Simulation summary

Ta2CrCo (P4/mmm) was studied in r²SCAN, where its volume equals 14.3 Å³ per atom.
Within r²SCAN+D3(BJ), C2H2N2S (Pnma) (at 8 GPa) is found to have a volume of 10.0 Å³ per atom.
Within r²SCAN+rVV10, FeGe2F6 (P-1) (-2% biaxial strain in the (001) plane) is found to have a volume of 14.6 Å³ per atom.
Within optPBE-vdW, PbZn2SnS4 (Pmmm) is found to have a volume of 22.0 Å³ per atom.
Cd3Zn5S4Se4 (P3m1) (at 4 GPa) was studied in GGA-PBEsol, where its volume equals 21.5 Å³ per atom.
NaLi2AcSb2 (P-3m1) was studied in r²SCAN, where its volume equals 26.0 Å³ per atom.
Pt2In (P6_3/mmc) (-2% biaxial strain in the (0001) plane) was studied in GGA-PBEsol, where its volume equals 16.2 Å³ per atom.
VWMoSe6 (P3m1) was studied in rVV10, where its volume equals 21.2 Å³ per atom.
Hf2ZrNbS8 (P3m1) (at 8 GPa) was studied in rev-vdW-DF2, where its volume equals 18.6 Å³ per atom.
CaIrO3 (P6_322) (at 4 GPa) was studied in GGA-PBEsol, where its volume equals 12.9 Å³ per atom. Experimentally, CaIrO3 (Cmcm) at ambient pressure has a volume of 11.30 Å³/atom (100 K, diffraction).
In5AuAlN7 (R3m) was studied in r²SCAN, where its volume equals 12.0 Å³ per atom.
TiCo (Pm-3m) was studied in LDA (remark: not the ground state; doubtful), where its volume equals 12.2 Å³ per atom.
Within vdW-DF-cx, Ge3C (Imm2) is found to have a volume of 17.6 Å³ per atom.
Within PET-OMat-S (machine-learned potential), CsTe (P-62m) (at 0.5 GPa) is found to have a volume of 53.3 Å³ per atom.
Within PET-OMat-S (machine-learned potential), Np2Rh2Al (P4/mbm) is found to have a volume of 19.8 Å³ per atom.
Fe2Ag3Ge (P6_3/mmc) was studied in r²SCAN, where its volume equals 16.7 Å³ per atom.
MnAlO3 (R-3) was studied in GGA-PBEsol (remark: not the ground state), where its volume equals 9.4 Å³ per atom.
Within LDA, C3H9ISn (P2_1/m) is found to have a volume of 11.8 Å³ per atom.
Ti4TaCrGe4 (P3m1) was studied in GGA-PBEsol, where its volume equals 17.6 Å³ per atom.
MgPbMn2Te4 (R3m) was studied in HSE12s (remark: not the ground state), where its volume equals 36.6 Å³ per atom.
Ag2Cr2TiSe6 (P-31m) was studied in GGA-PBEsol, where its volume equals 20.0 Å³ per atom.
Within r²SCAN, Ca2BiI (R-3m) is found to have a volume of 36.0 Å³ per atom.
Within EAM (force field), CuPt (Pmma) is found to have a volume of 12.7 Å³ per atom.
Within PET-OMAD-S (machine-learned potential), Pb2Ge3C (Cm) (at 8 GPa) is found to have a volume of 21.4 Å³ per atom.
wurtzite MgS was studied in HSE06, where its volume equals 22.7 Å³ per atom. Experiment gives MgS (Fm-3m) a volume of 17.61 Å³/atom (diffraction).
tetragonal Ba2CaReO6 was studied in r²SCAN, where its volume equals 14.8 Å³ per atom. Experiment gives it a volume of 14.56 Å³/atom (diffraction).
Within LDA, Li3Tl (Fm-3m) is found to have a volume of 16.8 Å³ per atom. In experiments on it, the volume is 18.55 Å³/atom (diffraction).
beta-cristobalite SiO2 (I-42d) was studied in BKS (force field) (remark: doubtful), where its volume equals 16.9 Å³ per atom. In experiments on SiO2 (P3121), the volume is 12.62 Å³/atom (diffraction).
ZrSn3S5Te3 (P3m1) was studied in rev-vdW-DF2, where its volume equals 26.2 Å³ per atom.
Within HSE06, MoRh3Al2 (P4/mmm) (-0.75% uniaxial strain along [001]) is found to have a volume of 13.4 Å³ per atom.
Within HSE06, Na2ZnSiSe4 (I-4) (at 6 GPa) is found to have a volume of 21.7 Å³ per atom.
wurtzite-stannite Cu2ZnGeS4 (Pmn2_1) was studied in GGA-PBEsol, where its volume equals 18.1 Å³ per atom.